Simulation summary

tetragonal Zr-In compound ZrIn2 in #141
functional: PET-OMat-S (machine-learned potential)
volume: 23 Å^3/atom

Cu4MnTe4 in I-42m
functional: HSE06
volume: 24 Å^3/atom

orthorhombic GaIn5P4Sb2 in #25
functional: PBEsol
volume: 27 Å^3/atom

B2 CoFe in Pm-3m
functional: PET-OMat-S (machine-learned potential)
volume: 11 Å^3/atom
experimental value: volume = 11.66 Å³/atom (diffraction)

tetragonal CuFeS2 (copper iron sulfide) in #82, uniaxially strained by +4.5% along [001]
functional: PBEsol
volume: 17 Å^3/atom
experimental value: unstrained CuFeS2 (I-42d): volume = 18.22 Å³/atom (diffraction)

tetragonal HfCo4Ge3 (hafnium cobalt germanide) in #139
functional: r2SCAN
remark: doubtful: it relaxed to a cell whose proportions differ from the given one's by over 8%
volume: 13 Å^3/atom

rhombohedral Pt-Cu compound Pt3Cu4 in #160, external pressure of 6 GPa
functional: PET-OMAD-S (machine-learned potential)
volume: 13 Å^3/atom

trigonal BaZn7O8 (barium zinc oxide) in #156
functional: r2SCAN
volume: 13 Å^3/atom

tetragonal Bi4Sr4K2RbCs in #107
functional: PET-OMAD-S+D3(BJ) (machine-learned potential)
volume: 43 Å^3/atom

Ta3C2 in Cmcm
functional: SevenNet-l3i5 (machine-learned potential)
volume: 13 Å^3/atom

Cd3Zn3S2Te4 in Pm
functional: Stillinger-Weber (force field)
volume: 28 Å^3/atom

monoclinic Sb2PTe3 in #8, uniaxially strained by +0.5% along [001]
functional: r2SCAN+D3(BJ)
remark: doubtful: the cells may differ in a second way, such as a distortion that only some of them made, so their differences needn't come from the stated change
volume: 30 Å^3/atom

rhombohedral Ge3Si3C4 in #160
functional: rev-vdW-DF2
volume: 13 Å^3/atom

monoclinic TiSnSe3Te in #8
functional: rev-vdW-DF2
volume: 26 Å^3/atom

Ag4SiCO6 in Pm
functional: PBEsol
volume: 12 Å^3/atom

CdZrO3 in Pnma, at 10 GPa
functional: PET-OMAD-S (machine-learned potential)
volume: 12 Å^3/atom

monoclinic HgLi2SiS3Se in #8, Cm ordered phase, 67% dissimilar pairs
functional: r2SCAN
volume: 21 Å^3/atom

Rb2K2ZnP2 in R-3m, +2.4% uniaxial strain along [1-100]
functional: LDA
volume: 34 Å^3/atom

LiAlO2 in P63/mmc, at 12 GPa
functional: MS-B86bl
volume: 9 Å^3/atom
experimental value: LiAlO2 (P41212) at ambient pressure: volume = 10.52 Å³/atom (diffraction)

tetragonal Nb-Mo compound Nb2Mo5 in #139, uniaxially strained by +0.8% along [110]
functional: r2SCAN
volume: 16 Å^3/atom

trigonal Hf-Ti-Cu compound Hf2Ti2Cu3 in #156
functional: r2SCAN
volume: 16 Å^3/atom

8H-SiC, (11-20) biaxial strain, ε = -2.4%
functional: CHGNet 0.3.0 (machine-learned potential)
volume: 10 Å^3/atom
experimental value: unstrained SiC (8-layer polytype, P63mc): volume = 10.34 Å³/atom (diffraction)

triclinic TaNb3P8 (tantalum niobium phosphide) in #1
functional: PET-OMAD-S+D3(BJ) (machine-learned potential)
volume: 15 Å^3/atom

tetragonal UAsTe in #129
functional: N12
volume: 24 Å^3/atom
experimental value: volume = 25.36 Å³/atom (diffraction)

tetragonal SO2 in #136
functional: r2SCAN+D3(BJ)
volume: 10 Å^3/atom
experimental value: SO2 (Aea2): volume = 18.45 Å³/atom (143 K, diffraction)

tetragonal Pd6TlSb (palladium thallium antimonide) in #123
functional: r2SCAN
volume: 16 Å^3/atom

CaAgAs in P-6m2
functional: HSE06
volume: 23 Å^3/atom
experimental value: CaAgAs (P-62m): volume = 21.32 Å³/atom (diffraction)

trigonal MoTi2SnS8 (molybdenum titanium tin sulfide) in #156
functional: r2SCAN+rVV10
volume: 20 Å^3/atom

monoclinic C2H16Ga9N in #4
functional: PET-OMat-S+D3(BJ) (machine-learned potential)
volume: 14 Å^3/atom

trigonal In4N2PAs in #156
functional: PBEsol
volume: 21 Å^3/atom

orthorhombic InGa2AlSb4 (indium gallium aluminum antimonide) in #40
functional: PBEsol
volume: 30 Å^3/atom

tetragonal Y-Au-Sn compound YAu2Sn2 in #129
functional: r2SCAN
volume: 24 Å^3/atom